Task: estimate the PBE result for B2 KCl.
Answer: vL (polycrystal) 3.809 km/s, transverse elastic wave velocity in the polycrystal 2.057 km/s and Debye temperature ΘD from the average sound velocity 225.6 K
Measurements on KCl (Fm-3m) find a longitudinal speed of sound of 4.09 km/s and a Debye temperature of 235 K (limit as T approaches 0 K). Measurements on KCl (NaCl structure, Fm-3m) find a transverse speed of sound of 2.178 km/s (polycrystal, derived from elastic constants and density, VRH average).

Q: What does PET-OMat-S+D3(BJ) (machine-learned potential) give for CaH2 (calcium hydride) (Fm-3m, No. 225)?
A: The vL (polycrystal) is 7.496 km/s, the transverse elastic wave velocity in the polycrystal is 4.581 km/s and the Debye temperature ΘD from the average sound velocity is 643.7 K.

Q: What does SevenNet-0 (machine-learned potential) give for B2 LiMg?
A: The vL (polycrystal) is 5.738 km/s, the transverse elastic wave velocity in the polycrystal is 2.904 km/s and the Debye temperature ΘD from the average sound velocity is 356.0 K.

Task: estimate the PBE result for rock-salt ScN (Fm-3m).
Answer: vL (polycrystal) 9.761 km/s, transverse elastic wave velocity in the polycrystal 6.040 km/s and Debye temperature ΘD from the average sound velocity 879.2 K
When ScN (Fm-3m) is measured, the Debye temperature is 721 K.